hafnium molybdenum oxide HfMoO5 (I4mm, no. 107) by r2SCAN meta-GGA (remark: doubtful) => hole effective mass mh* harmonically averaged over directions 1.547 m0
barium lead zirconium oxide BaPbZr2O6 (Pmm2, no. 25) by r2SCAN meta-GGA (remark: doubtful) => hole effective mass mh* harmonically averaged over directions 1.701 m0
ordered In1.5Ga0.5O3 (R3, no. 146), +1.5% biaxial strain parallel to (0001) by RPBE => hole effective mass mh* harmonically averaged over directions 2.660 m0
scandium copper telluride ScCuTe2 (P3m1, no. 156) by GGA-PBEsol (remark: doubtful: the gap is so narrow that the bands may be inverted) => hole effective mass mh* harmonically averaged over directions 0.205 m0
calcium aluminum tantalum oxide Ca2AlTaO6 (P4/mmm, no. 123) by GGA-PBEsol => hole effective mass mh* harmonically averaged over directions 1.166 m0
Ruddlesden-Popper distrontium titanate, +1% biaxial strain parallel to (110) by GGA-PBE (remark: doubtful) => hole effective mass mh* harmonically averaged over directions 1.526 m0
ordered Zr0.25Ti0.75O2 (Cm, no. 8), +3% biaxial strain parallel to (010) by GGA-PBEsol => hole effective mass mh* harmonically averaged over directions 2.291 m0, energy relative to the unstrained structure 16.32 meV atom⁻¹, average in-plane stress (σxx + σyy)/2 (tensile > 0) 6.958 GPa
ZrSiO4 (C2) by GGA-PBEsol (remark: doubtful) => hole effective mass mh* harmonically averaged over directions 2.300 m0
natrite (disodium carbonate) by PBE+D3 (remark: doubtful) => hole effective mass mh* harmonically averaged over directions 3.040 m0
Sc4InN5 (R-3m), +3% biaxial strain in the (0001) plane, other dimensions held by r2SCAN meta-GGA => hole effective mass mh* harmonically averaged over directions 0.619 m0, energy relative to the unstrained structure 30.75 meV atom⁻¹, average in-plane stress (σxx + σyy)/2 (tensile > 0) 13.76 GPa
BInN2 (R3m, no. 160) by rSCAN => hole effective mass mh* harmonically averaged over directions 0.346 m0
lead zirconium titanium oxide Pb3ZrTi2O9 (Pm, no. 6), +1.2% biaxial strain parallel to (001) by GGA-PBEsol => hole effective mass mh* harmonically averaged over directions 0.537 m0, energy relative to the unstrained structure 2.095 meV atom⁻¹, average in-plane stress (σxx + σyy)/2 (tensile > 0) 2.345 GPa
ordered ScGa0.5Al0.5O3 (P-6m2, no. 187), +1.6% axial strain in the [0001] direction by GGA-PBEsol => hole effective mass mh* harmonically averaged over directions 1.185 m0, energy relative to the unstrained structure 1.617 meV atom⁻¹, uniaxial stress (tension positive) 3.337 GPa
barium lead hafnium oxide BaPbHf2O6 (Pmm2, no. 25) by MS2 (remark: doubtful) => hole effective mass mh* harmonically averaged over directions 1.587 m0
ordered AlP0.4As0.6 (Imm2, no. 44) by rSCAN => hole effective mass mh* harmonically averaged over directions 0.406 m0
ordered Ga0.5Al0.5P0.25As0.75 (Cm, no. 8), +2% axial strain in the [100] direction by PBE+D4 => hole effective mass mh* harmonically averaged over directions 0.180 m0
ordered Mg0.25Cd0.75S (R3m, no. 160), +2.4% axial strain in the [0001] direction by GGA-PBEsol (remark: doubtful: the differences between the cells may be largely numerical noise or rounding) => hole effective mass mh* harmonically averaged over directions 0.380 m0
Ge2O8SnZr (Pmm2, no. 25) by GGA-PBEsol => hole effective mass mh* harmonically averaged over directions 1.623 m0
ordered Cd0.125Zn0.875Te (R3m, no. 160), (0001) plane strained biaxially by +2%, remaining dimensions unchanged by GGA-PBE => hole effective mass mh* harmonically averaged over directions 0.247 m0, energy relative to the unstrained structure 6.765 meV atom⁻¹, average in-plane stress (σxx + σyy)/2 (tensile > 0) 1.818 GPa
anatase hafnium dioxide, -1% biaxial strain parallel to (001) by GGA-PBEsol (remark: doubtful) => hole effective mass mh* harmonically averaged over directions 1.143 m0
ordered Ge1.5Si1.5N4 (C2, no. 5), (010) plane strained biaxially by +2%, remaining dimensions unchanged by GGA-PBE (remark: doubtful) => hole effective mass mh* harmonically averaged over directions 1.408 m0, energy relative to the unstrained structure 12.19 meV atom⁻¹
SSeTeZn3 (Imm2, no. 44) by optB88-vdW => hole effective mass mh* harmonically averaged over directions 0.247 m0
yttrium scandium aluminum nitride YScAlN3 (C2/m, no. 12) by GGA-PBE => hole effective mass mh* harmonically averaged over directions 0.424 m0
antimony(III) selenide (Sb2Se3), 2D slab by r2SCAN meta-GGA => hole effective mass mh* harmonically averaged over directions 0.570 m0
As2S6SnTl2 (P-3, no. 147), +0.5% axial strain in the [0001] direction by GGA-PBE => hole effective mass mh* harmonically averaged over directions 1.446 m0, energy relative to the unstrained structure 0.013 meV atom⁻¹, uniaxial stress (tension positive) 0.092 GPa
lead lanthanum aluminum oxide PbLaAlO4 (I4mm, no. 107) by GGA-PBEsol => hole effective mass mh* harmonically averaged over directions 0.629 m0, Hill-averaged shear modulus GH 62.05 GPa, aggregate Young's modulus Y (VRH) 164.5 GPa, C11 251.2 GPa, C12 104.0 GPa
titanium(IV) oxide (TiO2) (Pca2_1, no. 29), in the unit cell of HfO2 by r2SCAN meta-GGA => hole effective mass mh* harmonically averaged over directions 1.286 m0; vs lab value: unstrained TiO2 (anatase, I41/amd): hole mass 0.8 m_e
Au2AsPO8 (C2) by SCAN => hole effective mass mh* harmonically averaged over directions 2.644 m0
ordered Hf0.5Ti0.5Cl4 (P2, no. 3) by GGA-PBE (remark: doubtful) => hole effective mass mh* harmonically averaged over directions 2.033 m0
indium gallium aluminum arsenide InGaAlAs3 (Cm, no. 8), +0.5% axial strain in the [001] direction by GGA-PBEsol => hole effective mass mh* harmonically averaged over directions 0.089 m0, energy relative to the unstrained structure 0.114 meV atom⁻¹, uniaxial stress (tension positive) 0.327 GPa
lead mercury sulfide PbHg4S5 (Imm2, no. 44) by GGA-PBE => hole effective mass mh* harmonically averaged over directions 1.675 m0
cubic caesium lead bromide by rSCAN => hole effective mass mh* harmonically averaged over directions 0.195 m0; vs lab value: CsPbBr3 (Pnma): hole mass 0.24 m_e (single crystal, angle-resolved photoelectron spectroscopy)